## CuMn2Se4 (Fd-3m), transition: Curie
PBE disordered spins, mean field results
mean-field Curie temperature from disordered spins: 300 K

## Sr9FeO10 (Cm)
r2SCAN+U results
magnetic moment: 0.0 μB per atom

## La2HfSe5 (Pnma)
r2SCAN+rVV10 results
density: 7.18 g/cm³
energy above competing phases: -24 meV/atom
cohesive energy: 5.66 eV/atom

## CsCuTe (Cmcm)
DD-r2SCANH with spin-orbit coupling results
computed band gap: 3.5 eV

## Ba3SbI3 (Pmmm)
r2SCAN+rVV10 results
density: 4.46 g/cm³
cohesive energy: 3.81 eV/atom

## V2InN (P63/mmc)
DFT (r2SCAN) results
bulk modulus: 134 GPa

## CsCuThSe3 (Cmcm)
hybrid DFT (HSE06) results
computed band gap: 2.5 eV

## Pd2Cu4Sn (P4/nmm)
DFT (r2SCAN) results
formation energy: -0.1 eV per atom

## diiron nickel tetraoxide (Cmc21)
r2SCAN+U results
volume: 11 Å³ per atom

## GaGe2Br7 (P-1), gap: HSE06, wavelength: 589, thickness: 500
r2SCAN+D4 with independent particles and HSE06's gap results
electronic permittivity by independent particles: 4.30

## NaLaVO4 (P4/nmm)
r2SCAN+rVV10 results
formation energy: -3.0 eV per atom

## RbBaGdH6 (P21)
DFT (r2SCAN) results
magnetic moment: 0.0 μB per atom

## CsRh3SnS2 (R-3m)
DFT (r2SCAN) results
formation energy: -0.5 eV per atom

## Mn3Rh (Pmma)
DFT (r2SCAN) results
magnetic moment: 0.0 μB per atom

## alpha-lithium alanate
evGW0 from r2SCAN results
least direct gap by evGW0: 8.17 eV

## PdICl (P21/c)
r2SCAN+rVV10 results
density: 5.46 g/cm³
energy above competing phases: 3 meV/atom
cohesive energy: 2.89 eV/atom

## Sm7Ag33In8 (F-43m)
DFT (r2SCAN) results
volume: 20 Å³ per atom

## Li3InO3 (P-31c)
the RPA on the volume (on PBEsol's orbitals) results
volume by the RPA: 10.07 Å³ per atom
measured: Li3InO3 (P-3c1): volume 9.91 Å³/atom (diffraction)

## LiCrV3O5 (P21/m)
r2SCAN+U results
volume: 9 Å³ per atom

## Cd2AsP3 (Pc)
r2SCAN+rVV10 results
volume: 24 Å³ per atom

## (110) CeIr2B2C surface (I4/mmm)
DFT (r2SCAN) results
surface energy: 2.0 J/m²

## RhSi3P3 (R3m)
DFT (r2SCAN) results
magnetic moment: 0.0 μB per atom

## KCaAs (F-43m)
r2SCAN+rVV10 results
energy above competing phases: 364 meV/atom

## Lu3Y12Ni2 (I4/mmm)
DFT (r2SCAN) results
density: 5.65 g/cm³
energy above competing phases: 125 meV/atom
cohesive energy: 4.20 eV/atom
states at Fermi level: 0.84 per eV per atom

## CaMnTeO6 (P312)
DFT (r2SCAN) results
largest atomic moment: 2.50 μB
magnetisation: 0.00 T
lead of parallel spins over the best other order: -4 meV per magnetic atom

## Ba2CrNbO6 (Fm-3m)
DFT (r2SCAN) results
density: 6.56 g/cm³
cohesive energy: 6.16 eV/atom

## 6H-perovskite Ba3InRu2O9
DFT (r2SCAN) results
density: 6.85 g/cm³
energy above competing phases: -3 meV/atom
cohesive energy: 5.27 eV/atom

## CuGeTeO6 (Pc)
DFT (r2SCAN) results
density: 6.43 g/cm³
energy above competing phases: 27 meV/atom
cohesive energy: 4.20 eV/atom

## Fe2Cr3S6 (R-3)
DFT (PBE) results
volume: 16 Å³ per atom

## W4MnB3 (I4/mcm)
DFT (r2SCAN) results
volume: 11 Å³ per atom

## zinc-blende manganese monoselenide (F-43m)
hybrid DFT (HSE06) results
computed least direct gap: 3.22 eV
measured: MnSe (F-43m): band gap 3.4 eV (film)

## EuZn5 (P6/mmm)
DFT (r2SCAN) results
magnetic moment: 0.0 μB per atom